First-principles data

In the lab, ZnS (P63mc) shows a band gap of 3.91 eV (2H, 2 K, gap at Gamma). DFT-HSE06 predicts that wurtzite ZnS in P63mc (started as wurtzite) has a theoretical bandgap energy of 3.3 eV. DFT-PBEsol gives In3P2As in Pmm2 a volume per atom of 26 Å³/atom. MACE-MPA-0 (machine-learned potential) predicts that ordered Zr₀.₂Hf₀.₈N in #166 has a volume per atom of 12 Å³/atom. In experiments on unstrained RuS2 (Pa-3), the smallest direct gap is 1.85 eV. HSE06@PBE gives laurite (ruthenium(IV) sulfide) (ε_biax = +0.75% in the (001) plane) a theoretical direct band gap of 2.124 eV. DFT-PBEsol predicts that PtCu₃Al₈ in #21 (ε_biax = +0.75% in the (001) plane) has a lattice parameter along the a axis of 4.944 Å, a unit cell dimension b of 8.546 Å, a lattice parameter c of 8.529 Å, a theoretical density of 5.543 g/cc, an average nearest-neighbor distance of 2.541 Å and a shortest Pt nearest-neighbour distance of 2.472 Å. DFT-PBEsol gives YScAlN3 in C2/m an average electron effective mass of 0.27 m₀. DFT-PBEsol predicts that Mn₂NF₂Cl in #47 (remark: not the ground state) has a volume per atom of 12 Å³/atom. Measurements on YNi2B2C (I4/mmm) at ambient pressure find a band gap of 0 eV (a metal, no gap). DFT-PBE gives YNi2B2C in I4/mmm (at 6 GPa) a theoretical bandgap energy of 0.0 eV. DFT-PBEsol gives NiAl₃ (nickel trialuminide) in #166 an average DOS within approximately ±0.2 eV of the Fermi level of 0.283 states/eV per atom and an avg. Fermi velocity vF of 7.154 10⁵ m/s. DFT-PBEsol gives HfTiO2 in R-3m a formation enthalpy of -2.4 eV/atom. EAM (force field) predicts that TiTaAl₂ in #10 (remark: without LO-TO splitting) has a highest optical phonon frequency at Γ of 282 cm⁻¹. PBE+SOC gives LiIn in Pm-3m (on the lattice of RhIn) a theoretical bandgap energy of 0.0 eV. DFT-PBE predicts that Zn3SO2 in Cmc21 has a volume per atom of 15 Å³/atom. DFT (LDA) gives InBN2 in P-3m1 a formation enthalpy of -0.1 eV/atom. DFT-PBE gives MoAl in Cmmm a volume per atom of 15 Å³/atom. DFT-PBEsol gives B2 iron rhodium (-4.5% biaxial strain in (001), no Poisson relaxation) an average nearest-neighbor distance of 2.491 Å, a shortest Rh nearest-neighbour distance of 2.491 Å and a maximum distance from Rh to its first-shell neighbors of 2.491 Å. TPSS gives Co3In2Bi2 in C2/m an average DOS within approximately ±0.2 eV of the Fermi level of 0.712 states/eV per atom, a spin polarisation of the electronic states near the Fermi level of -27.84 % and a maximum local spin moment of 1.461 μB. PBE+U predicts that BaCu₃Cr₄O₁₂ in #148 has a net spin moment of 0.2 Bohr magnetons per atom. In the lab, unstrained SiC (4H, P63mc) shows a band gap of 3.2 eV (298 K). HSE06@PBE predicts that 10H-SiC in P3m1 (+1.2% uniaxial strain along [1-100]) has a theoretical bandgap energy of 2.9 eV. PET-OMat-S (machine-learned potential) gives B2 VFe a longitudinal wave velocity of the polycrystalline aggregate of 6.132 km s⁻¹, a polycrystalline transverse sound velocity of 2.709 km s⁻¹ and a Debye temperature from elastic wave velocities of 398.6 K. DFT-r2SCAN predicts that IrMoO5 in Amm2 has a volume per atom of 13 Å³/atom. PBE+D3(BJ) gives ordered AlAs₀.₅P₀.₅ in #187 a volume per atom of 24 Å³/atom. WC gives Sr₂HfNbO₆ in #123 a volume per atom of 13 Å³/atom. Experimentally, CaCl2 (Pnnm) has a band gap of 10.5 eV (single crystal, XPS and quantum yield). GW (G0W0@PBE) predicts that CaCl₂ (calcium dichloride) in #225 has a theoretical direct band gap of 7.773 eV. HSE06@PBE predicts that a two-dimensional crystal of InTeI (+0.75% uniaxial strain along the shortest lattice vector) has an ionization potential (IP) of 6.7 eV. PET-OMAD-S (machine-learned potential) gives NbSnC₂ in #160 a lowest optical-branch frequency at the BZ center (negative for an imaginary mode) of 87.42 cm⁻¹. DFT-r2SCAN predicts that Ge2SSe3 in C2 (+1.6% uniaxial strain along [001]) has a static dielectric constant of 9. Tersoff (force field) gives ordered Ge₀.₇₅Si₀.₂₅ in #156 (+6.75% [0001]/[11-20] shear strain) (remark: without LO-TO splitting) a highest optical phonon frequency at Γ of 438 cm⁻¹. Experimentally, KSnF3 (P-1) has a volume of 19.00 Å³/atom (293 K, diffraction). DFT-PBEsol gives KSnF3 in Pm-3m a volume per atom of 20 Å³/atom. rev-vdW-DF2 predicts that ZrGeSn2S4Se4 in P3m1 has a volume per atom of 24 Å³/atom. LAK gives ordered In₀.₅Ga₀.₂₅Al₀.₂₅As in #42 a theoretical bandgap energy of 1.0 eV. WC gives ordered SnS₁.₇₅Se₀.₂₅ in #160 (remark: doubtful: it includes the strain energy of another functional's geometry) a formation enthalpy of -0.4 eV/atom.